Crystal	Symmetry	System	Theory	Remark	Result	measured
TiAgF6	P-1	neutral Cu interstitial, 32-atom cell	PBE0	doubtful	calculated largest energy gap near the Fermi level 2.022 eV; net spin magnetization integrated over the cell 1 Bohr magnetons	-
rosiaite-type manganese antimonate	-	Bi-for-Sb substitution, 25% Bi	GAM	-	calculated largest energy gap near the Fermi level 0.468 eV; calculated gap between the highest occupied and lowest unoccupied levels 0.468 eV	MnSb2O6 (P321): band gap 1.78 eV (nanostructure, photoacoustic spectroscopy)
MgPb2SnSe4	P-1	-	HSE06	-	calculated largest energy gap near the Fermi level 0.773 eV; calculated gap between the highest occupied and lowest unoccupied levels 0.773 eV	-
3R-copper aluminum oxide	-	Be-for-Al substitution, 1 in 7	OFR2	-	calculated largest energy gap near the Fermi level 2.070 eV; calculated gap between the highest occupied and lowest unoccupied levels 0.000 eV	-
rock-salt PbSe	Fm-3m	Ni substituting for Pb, 1 in 16	BLYP	doubtful	calculated largest energy gap near the Fermi level 0.218 eV	undoped PbSe (rocksalt, Fm-3m): band gap 0.26 eV (direct)
Ca4Au8SO15	P1	-	HSE06	-	calculated largest energy gap near the Fermi level 2.991 eV; calculated gap between the highest occupied and lowest unoccupied levels 2.991 eV	-
MoGaO4	I4_1md	-	HSE06	-	calculated largest energy gap near the Fermi level 2.047 eV; calculated gap between the highest occupied and lowest unoccupied levels 2.047 eV; largest local spin magnetic moment μ_spin 0.623 Bohr magnetons	-
ordered Mg0.25Zn0.75O	Cmcm	Al-for-Mg substitution, 1 in 4	HSE06	-	calculated largest energy gap near the Fermi level 2.939 eV; calculated gap between the highest occupied and lowest unoccupied levels 0.000 eV	Mg0.25Zn0.75O (alloy, wurtzite, P63mc): band gap 3.8 eV (film, 300 K, optical absorption)